Simulation summary

At the DFT-r2SCAN level, Y2TiN3 (Immm) shows a B_0 of 195 GPa. At the DFT-PBEsol level, monoclinic Y3SbTe2 (C2/m, monoclinic) shows a B_0 of 67 GPa. At the r2SCAN+rVV10 level, orthorhombic ZrTi3N4 (Cmmm, orthorhombic) shows a B_0 of 287 GPa. At the DFT-r2SCAN level, α-PbO2-type germanium oxide (Pbcn, orthorhombic) shows a B_0 of 263 GPa. Experimentally, it has a bulk modulus of 256 GPa (powder, diamond-anvil X-ray diffraction). According to DFT-r2SCAN, Sc2NiGa3 (Cm) has a B_0 of 102 GPa. At the DFT-r2SCAN level, Ir2Si3 (P63/mmc) shows a B_0 of 210 GPa. At the DFT-PBEsol level, CdZr6N4 (Cmcm) shows a B_0 of 190 GPa. At the DFT-PBEsol level, tetragonal La2Cu2In (P4/mbm, tetragonal) shows a B_0 of 66 GPa. At the DFT-PBEsol level, orthorhombic Ba15PdHf16O48 (Imm2, orthorhombic) shows a B_0 of 165 GPa. At the r2SCAN+U+rVV10 level, monoclinic Ba2VO4 (P21/c, monoclinic) shows a B_0 of 70 GPa. At the DFT-r2SCAN level, trigonal NiCuSb2 (P-3m1, trigonal) shows a B_0 of 102 GPa. At the DFT-r2SCAN level, orthorhombic Al10Ge2O19 (Cmc21, orthorhombic) shows a B_0 of 157 GPa.